DFT results

DFT (r2SCAN) gives V2CSn in #166 an a-axis lattice constant of 3.110 Å, a c-axis length of 19.65 Å, a calculated density of 7.037 g cm⁻³ and an average nearest-neighbor distance of 2.259 Å. DFT (r2SCAN) predicts that NaY2AgSe4 in #10 (under an applied pressure of 3 GPa) has an a-axis lattice constant of 6.968 Å, a lattice parameter b of 4.079 Å, a c-axis length of 7.051 Å, a calculated density of 5.507 g cm⁻³, an average nearest-neighbor distance of 2.849 Å and a shortest Ag–neighbor distance in the first coordination shell of 2.879 Å. DFT (r2SCAN) gives PtIr2Cu3 in #187 an a-axis lattice constant of 2.674 Å, a c-axis length of 12.93 Å, a calculated density of 15.98 g cm⁻³, an average nearest-neighbor distance of 2.642 Å, a shortest Pt–neighbor distance in the first coordination shell of 2.674 Å and a longest center-to-vertex distance in the Pt coordination polyhedron of 2.676 Å. HSE06+D3 gives gold tribromide (AuBr3) in #2 an a-axis lattice constant of 6.549 Å, a lattice parameter b of 6.583 Å, a c-axis length of 6.770 Å, a calculated density of 5.471 g cm⁻³, an average nearest-neighbor distance of 2.421 Å and a shortest Au–neighbor distance in the first coordination shell of 2.401 Å. DFT (r2SCAN) predicts that ordered Cd0.4Zn0.6S0.6Se0.4 in #44 (+3% isotropic strain within the (010) plane) has an a-axis lattice constant of 4.117 Å, a lattice parameter b of 3.924 Å, a c-axis length of 29.57 Å, a calculated density of 4.694 g cm⁻³, an average nearest-neighbor distance of 2.451 Å and a shortest S–neighbor distance in the first coordination shell of 2.375 Å. HSE06+D3 gives sulfur(IV) oxide (SO2) in #4 (under an applied pressure of 6 GPa) an a-axis lattice constant of 3.587 Å, a lattice parameter b of 4.080 Å, a c-axis length of 5.764 Å, a calculated density of 2.571 g cm⁻³, an average nearest-neighbor distance of 1.424 Å and a shortest O–neighbor distance in the first coordination shell of 1.423 Å. In the lab, SO2 (phase not stated) at ambient pressure shows a density of 1.9 g/cm³. DFT (r2SCAN) gives LaScNi2Sn2 in #164 (under an applied pressure of 1 GPa) an a-axis lattice constant of 4.432 Å, a c-axis length of 7.306 Å, a calculated density of 7.197 g cm⁻³, an average nearest-neighbor distance of 2.745 Å, a shortest La–neighbor distance in the first coordination shell of 3.319 Å and a longest center-to-vertex distance in the La coordination polyhedron of 3.653 Å. hybrid DFT (HSE06) predicts that SnPtO4 in #109 has an a-axis lattice constant of 6.547 Å, a c-axis length of 6.356 Å, a calculated density of 9.210 g cm⁻³ and an average nearest-neighbor distance of 1.998 Å. DFT (r2SCAN) predicts that Nb2W3Mo4 in P-3m1 (-0.5% biaxial strain in the (0001) plane) has an a-axis lattice constant of 4.469 Å, a c-axis length of 8.371 Å, a calculated density of 12.86 g cm⁻³, an average nearest-neighbor distance of 2.731 Å, a shortest W–neighbor distance in the first coordination shell of 2.722 Å and a longest center-to-vertex distance in the W coordination polyhedron of 3.179 Å. DFT (r2SCAN) gives YTaN2 in #166 an a-axis lattice constant of 3.234 Å, a c-axis length of 16.10 Å, a calculated density of 10.17 g cm⁻³ and an average nearest-neighbor distance of 2.257 Å. DFT (r2SCAN) predicts that ScAl2N3 in I-4m2 has an a-axis lattice constant of 3.202 Å, a c-axis length of 13.70 Å, a calculated density of 3.334 g cm⁻³, an average nearest-neighbor distance of 1.942 Å, a shortest Al–neighbor distance in the first coordination shell of 1.914 Å and a longest center-to-vertex distance in the Al coordination polyhedron of 1.917 Å. DFT (r2SCAN) gives NaSrZnBi in #44 an a-axis lattice constant of 5.518 Å, a lattice parameter b of 5.519 Å, a c-axis length of 7.804 Å, a calculated density of 5.379 g cm⁻³, an average nearest-neighbor distance of 3.378 Å and an average distance from Bi to its 8 nearest neighbors of 3.379 Å. rVV10 gives Sb2S2Te in #12 an a-axis lattice constant of 7.129 Å, a lattice parameter b of 4.120 Å, a c-axis length of 9.818 Å, a calculated density of 5.164 g cm⁻³, an average nearest-neighbor distance of 2.830 Å and an average distance from Sb to its 3 nearest neighbors of 2.737 Å. r2SCAN+rVV10 gives MgGe2I6 in #12 an a-axis lattice constant of 18.40 Å, a lattice parameter b of 4.198 Å, a c-axis length of 8.466 Å, a calculated density of 4.865 g cm⁻³, an average nearest-neighbor distance of 2.958 Å and a conventional unit cell angle β of 103.6 °. DFT (r2SCAN) gives Sr2GaSi3 in #25 an a-axis lattice constant of 4.181 Å, a lattice parameter b of 4.705 Å, a c-axis length of 7.082 Å, a calculated density of 3.925 g cm⁻³ and an average nearest-neighbor distance of 2.676 Å. DFT (r2SCAN) gives Rb5AgO2Te in #123 an a-axis lattice constant of 5.657 Å, a c-axis length of 9.599 Å, a calculated density of 3.756 g cm⁻³, an average nearest-neighbor distance of 2.663 Å and an average distance from Rb to its 2 nearest neighbors of 2.832 Å. DFT (r2SCAN) gives ScZrGa4 in F-43m an a-axis lattice constant of 7.427 Å, a calculated density of 6.731 g cm⁻³ and an average nearest-neighbor distance of 2.777 Å. DFT (r2SCAN) predicts that Sr2MnO2Cl2 in #139 (uniaxially strained by +0.8% along [001]) has an a-axis lattice constant of 4.148 Å, a c-axis length of 15.26 Å, a calculated density of 4.214 g cm⁻³, an average nearest-neighbor distance of 2.437 Å, a shortest Mn–neighbor distance in the first coordination shell of 2.074 Å and a longest center-to-vertex distance in the Mn coordination polyhedron of 2.074 Å. When unstrained Sr2MnO2Cl2 (I4/mmm) is measured, a = 4.097, c = 14.994 Å (295 K, synchrotron powder XRD). DFT (r2SCAN) predicts that Rb2MgGeTe4 in #121 has an a-axis lattice constant of 8.907 Å, a c-axis length of 7.238 Å, a calculated density of 4.501 g cm⁻³, an average nearest-neighbor distance of 2.895 Å, a shortest Mg–neighbor distance in the first coordination shell of 2.838 Å and a longest center-to-vertex distance in the Mg coordination polyhedron of 2.838 Å. DFT (r2SCAN) gives Ba3As2P4N8O6 in P-1 (+2.4% uniaxial strain along [001]) an a-axis lattice constant of 6.375 Å, a lattice parameter b of 7.491 Å, a c-axis length of 7.709 Å, a calculated density of 4.644 g cm⁻³, an average nearest-neighbor distance of 1.756 Å and a shortest Ba–neighbor distance in the first coordination shell of 2.748 Å. DFT (r2SCAN) predicts that CdGaSbTe in #160 (+0.75% isotropic strain within the (0001) plane) has an a-axis lattice constant of 4.479 Å, a c-axis length of 22.24 Å, a calculated density of 5.564 g cm⁻³, an average nearest-neighbor distance of 2.714 Å, a shortest Te–neighbor distance in the first coordination shell of 2.677 Å and a longest center-to-vertex distance in the Te coordination polyhedron of 2.827 Å. DFT (PBEsol) gives Pt2Cu3 in #166 an a-axis lattice constant of 2.677 Å, a c-axis length of 31.57 Å, a calculated density of 14.77 g cm⁻³ and an average nearest-neighbor distance of 2.577 Å. DFT (r2SCAN) gives chalcopyrite CuBSe2 (uniaxially strained by +1.5% along [110]) an a-axis lattice constant of 5.327 Å, a c-axis length of 9.592 Å, a calculated density of 5.668 g cm⁻³, an average nearest-neighbor distance of 2.162 Å, a shortest Cu–neighbor distance in the first coordination shell of 2.383 Å and a longest center-to-vertex distance in the Cu coordination polyhedron of 2.399 Å. DFT (r2SCAN) predicts that La3RuZn2 in #123 has an a-axis lattice constant of 3.634 Å, a c-axis length of 11.45 Å, a calculated density of 7.125 g cm⁻³ and an average nearest-neighbor distance of 3.145 Å. DFT (r2SCAN) predicts that GaAl3N4 in C2/m (-1% biaxial strain in the (001) plane) has an a-axis lattice constant of 9.484 Å, a lattice parameter b of 2.859 Å, a c-axis length of 5.027 Å, a calculated density of 5.106 g cm⁻³, an average nearest-neighbor distance of 2.011 Å and a shortest N–neighbor distance in the first coordination shell of 1.996 Å. DFT (r2SCAN) gives GaAlP2 in R3m (at 6 GPa) an a-axis lattice constant of 3.787 Å, a c-axis length of 18.55 Å, a calculated density of 3.431 g cm⁻³, an average nearest-neighbor distance of 2.318 Å, a shortest Al–neighbor distance in the first coordination shell of 2.317 Å and a longest center-to-vertex distance in the Al coordination polyhedron of 2.321 Å. hybrid DFT (HSE06) gives chalcopyrite ZnSnN2 in I-42d (-1% biaxial strain in the (001) plane) an a-axis lattice constant of 4.701 Å, a c-axis length of 9.667 Å, a calculated density of 6.594 g cm⁻³, an average nearest-neighbor distance of 2.055 Å, a shortest N–neighbor distance in the first coordination shell of 2.054 Å and a longest center-to-vertex distance in the N coordination polyhedron of 2.056 Å. DFT (r2SCAN) predicts that CrSnO2 in #194 has an a-axis lattice constant of 3.058 Å, a c-axis length of 13.09 Å, a calculated density of 6.348 g cm⁻³ and an average nearest-neighbor distance of 2.088 Å. hybrid DFT (HSE06) gives Mg2HgZn5Se8 in P3m1 an a-axis lattice constant of 4.110 Å, a c-axis length of 27.02 Å, a calculated density of 5.075 g cm⁻³, an average nearest-neighbor distance of 2.499 Å, a shortest Hg–neighbor distance in the first coordination shell of 2.626 Å and a longest center-to-vertex distance in the Hg coordination polyhedron of 2.636 Å. DFT (r2SCAN) gives KPbIrH6 in #156 an a-axis lattice constant of 5.105 Å, a c-axis length of 5.271 Å, a calculated density of 6.205 g cm⁻³ and an average nearest-neighbor distance of 1.875 Å. DFT (r2SCAN) predicts that TiMoC in #8 has an a-axis lattice constant of 5.241 Å, a lattice parameter b of 9.055 Å, a c-axis length of 4.755 Å, a calculated density of 6.881 g cm⁻³, an average nearest-neighbor distance of 2.097 Å and a conventional unit cell angle β of 90.34 °. r2SCAN+D3(BJ) gives 1T-zirconium ditelluride in #164 (uniaxially strained by +3% along [11-20]) an a-axis lattice constant of 3.998 Å, a c-axis length of 6.662 Å, a calculated density of 6.131 g cm⁻³, an average nearest-neighbor distance of 2.896 Å, a shortest Te–neighbor distance in the first coordination shell of 2.896 Å and a longest center-to-vertex distance in the Te coordination polyhedron of 2.918 Å. Experiment gives unstrained ZrTe2 (P-3m1) a density of 6.38 g/cm³. Experiment gives unstrained ZrTe2 (octahedral, P-3m1) a = 3.95, c = 6.63 Å (metal-rich sample).